{"formula": "In3GaP4", "sg": "P-43m", "xc": "hybrid DFT (HSE06)", "computed band gap [eV]": 1.6, "measured": "In0.75Ga0.25P (P63mc): band gap = 1.6 eV (nanostructure, 10 K, photoluminescence assigned to band-to-band emission)"}
{"formula": "Cu3Au", "sg": "I4/mmm", "xc": "hybrid DFT (HSE06)", "computed band gap [eV]": 0.0, "measured": "Cu3Au (Fm-3m): band gap = 0 eV (a metal, no gap)"}
{"formula": "Ag2MgSiS4", "sg": "I-42m", "xc": "r²SCAN+D3(BJ)", "computed band gap [eV]": 2.0}
{"formula": "Mg3Pt2Au", "sg": "P4/mmm", "case": "+0.75% biaxial strain in the (110) plane", "xc": "hybrid DFT (HSE06)", "computed band gap [eV]": 0.0}
{"formula": "Au3Rb2KCs3F3", "sg": "Cm", "xc": "hybrid DFT (HSE06)", "computed band gap [eV]": 1.7}
{"formula": "GaZnTiCa", "sg": "F-43m", "xc": "DFT-PBEsol", "computed band gap [eV]": 0.0}
{"formula": "WC-type WN", "case": "sheared by +0.75% between the [0001] and [1-100] axes", "xc": "DFT (r2SCAN)", "computed band gap [eV]": 0.0}
{"formula": "Pt3WMo2Nb6", "sg": "Immm", "xc": "hybrid DFT (HSE06)", "computed band gap [eV]": 0.0}
{"formula": "TlLi2SbO4", "sg": "I-42m", "xc": "GAM", "computed band gap [eV]": 2.1}
{"formula": "K4InI3Br2", "sg": "C2/m", "case": "+2% uniaxial strain along [010]", "xc": "hybrid DFT (HSE06)", "computed band gap [eV]": 3.4}
{"formula": "RhLi2O2F", "sg": "P-3m1", "xc": "hybrid DFT (HSE06)", "computed band gap [eV]": 3.7}
{"formula": "AuTiZr2", "sg": "P4/mmm", "case": "(100) plane strained biaxially by +1.6%, remaining dimensions unchanged", "xc": "MS2", "computed band gap [eV]": 0.0}
{"formula": "InAl4Sb4P", "sg": "Cm", "xc": "PBEsol+D3(BJ)", "computed band gap [eV]": 0.6}
{"formula": "Sn3NiRe2", "sg": "Cmmm", "xc": "DFT (r2SCAN)", "computed band gap [eV]": 0.0}
{"formula": "Ga4P3Sb", "sg": "R3m", "xc": "HISS+SOC", "computed band gap [eV]": 0.6}
{"formula": "AgSb3S6", "sg": "C2/m", "xc": "r²SCAN+D3(BJ)", "remark": "doubtful: the gap is so narrow that the bands may be crossed or inverted", "computed band gap [eV]": 0.1}
{"formula": "GaLaSiN", "sg": "P4/nmm", "xc": "HISS", "computed band gap [eV]": 0.0}
{"formula": "Cd2CaSb2", "sg": "P-3m1", "case": "pressurized to 4 GPa", "xc": "DFT (r2SCAN)", "computed band gap [eV]": 0.6}
{"formula": "Sc2SiO5", "sg": "Cmc21", "xc": "HSE12", "computed band gap [eV]": 6.5}
{"formula": "BaSi2", "sg": "P6/mmm", "case": "-1% axial strain in the [11-20] direction", "xc": "hybrid DFT (HSE06)", "computed band gap [eV]": 0.0, "measured": "unstrained BaSi2 (orthorhombic): band gap = 1.3 eV (polycrystal, resistivity vs temperature)"}
{"formula": "Ge2Si", "sg": "P-3m1", "case": "(0001)-plane biaxial strain: -1.5%", "xc": "r²SCANh", "computed band gap [eV]": 0.9}
{"formula": "VAg3Te4", "sg": "P-43m", "xc": "DFT-PBEsol", "computed band gap [eV]": 0.5}
{"formula": "Fe2Sr2OSe2F2", "sg": "I4/mmm", "case": "pressurized to 8 GPa", "xc": "DFT (r2SCAN)", "computed band gap [eV]": 0.0}
{"formula": "Ru2CaGeAs", "sg": "I4mm", "xc": "r²SCAN+SOC", "computed band gap [eV]": 0.0}
{"formula": "Zn4HgTe5", "sg": "R3m", "case": "pressurized to 2 GPa", "xc": "hybrid DFT (HSE06)", "computed band gap [eV]": 1.4}
{"formula": "AlSe", "sg": "R3m", "xc": "HSE06+D3(BJ)", "computed band gap [eV]": 1.7}
{"formula": "GaGeO3", "sg": "P-31m", "xc": "DD-RSH-CAM", "computed band gap [eV]": 5.2}
{"formula": "InCr2B2", "sg": "Cmmm", "xc": "v2-sregTM", "computed band gap [eV]": 0.0}
{"formula": "SnIn3AgAu", "sg": "Pmm2", "case": "pressurized to 1.5 GPa", "xc": "hybrid DFT (HSE06)", "computed band gap [eV]": 0.0}
{"formula": "InAl2N3", "sg": "P3m1", "case": "+2.25% biaxial strain in the (10-10) plane, other dimensions held", "xc": "hybrid DFT (HSE06)", "computed band gap [eV]": 1.9}
{"formula": "Sb3As", "sg": "R-3m", "xc": "SOGGA", "remark": "doubtful: it relaxed to a cell whose proportions differ from the given one's by over 8%", "computed band gap [eV]": 0.0}
{"formula": "CuAuCa2", "sg": "Fm-3m", "xc": "hybrid DFT (HSE06)", "computed band gap [eV]": 0.0}